Te2V2O9 (Fdd2), +3% biaxial strain in the (001) plane; PET-OMat-S (machine-learned potential); V/N: 14.7 Å³ per atom [lab value: unstrained Te2V2O9 (Fdd2): volume = 13.21 Å³/atom (diffraction)]
orthorhombic AlTaO4 (aluminum tantalate) (Cmmm, no. 65), biaxial ε∥ = -1%, (100) plane; PBE; V/N: 10.4 Å³ per atom [lab value: unstrained AlTaO4 (C2/m): volume = 11.73 Å³/atom (diffraction)]
rhombohedral Pt-Ni-Al compound Pt3NiAl4 (R3, no. 146), +3% uniaxial strain parallel to [11-20]; EAM (force field); V/N: 14.8 Å³ per atom
monoclinic MgSiO3 (magnesium metasilicate) (C2/m, no. 12); PBEsol; V/N: 10.0 Å³ per atom [lab value: MgSiO3 (Pbca): volume = 10.42 Å³/atom (diffraction)]